Calculated properties

| compound | symmetry | system | functional | result | experiment |
|---|---|---|---|---|---|
| (As2)(As4S4) | P-4m2 | (211) surface | r2SCAN+rVV10 | surface energy γ 0.1 J m⁻² | - |
| Li2PbSe3 | Cmc2_1 | - | r2SCAN+rVV10 | crystal density 4.84 g/cc; energy above the convex hull of competing phases 144 meV/atom; atomisation energy per atom 3.20 eV/atom | - |
| Ti5VGe12 | F222 | - | DFT-r2SCAN | net magnetic moment μ 0.0 Bohr magnetons per atom | - |
| TlBaO3 | Imma | - | r2SCAN, quasi-harmonic to first order | mean linear thermal expansion coefficient at room temperature from r2SCAN 15.4 ×10⁻⁶ K⁻¹; mean α_L (r²SCAN, 300–1000 K) 17.3 ×10⁻⁶ K⁻¹; r2SCAN Grüneisen parameter γ at room temperature 1.98; r2SCAN thermal pressure coefficient at room temperature 4.66 MPa/K | - |
| K5Te | Pmmn | - | DFT-r2SCAN | heat of formation -0.5 eV/atom | - |
| Cd3InSe4 | I-42m | - | DFT-r2SCAN | net magnetic moment μ 0.0 Bohr magnetons per atom | - |
| Ag2Mg2CdSe4 | R-3m | - | r2SCAN+rVV10 | incompressibility 70 GPa | - |
| CdGa4As2Se4 | C222 | - | DFT-HSE06 | calculated electronic band gap 1.6 eV | - |
| NaAg3Ti2Se6 | P1 | - | r2SCAN+rVV10 | incompressibility 51 GPa | - |
| Be2GeS4(110) slab | I-4 | - | DFT-r2SCAN | surface energy γ 0.7 J m⁻² | - |
| Ca2Cu3Zn14(12-32) slab | R-3m | - | DFT-r2SCAN | surface energy γ 1.2 J m⁻² | - |
| Ba2Sr2AsPH2 | P21 | (101) surface | r2SCAN+rVV10 | surface energy γ 0.7 J m⁻² | - |
| Ta3V3C | I4_1/amd | - | DFT-r2SCAN | net magnetic moment μ 0.0 Bohr magnetons per atom | - |
| Sr2LaY2Se4I2 | R-3m | - | r2SCAN+rVV10, for the best-conducting or the mean polarisation | energy of the lowest-lying plasmon mode for the most conducting or the mean polarization 1.81 eV | - |
| K2GaAlSn4 | Cc | - | DFT-HSE06 | calculated direct band gap 1.05 eV | - |
| CsGe | P-43n | - | DFT-r2SCAN | volume 41 Å3/atom | volume = 39.77 Å³/atom (296 K, diffraction) |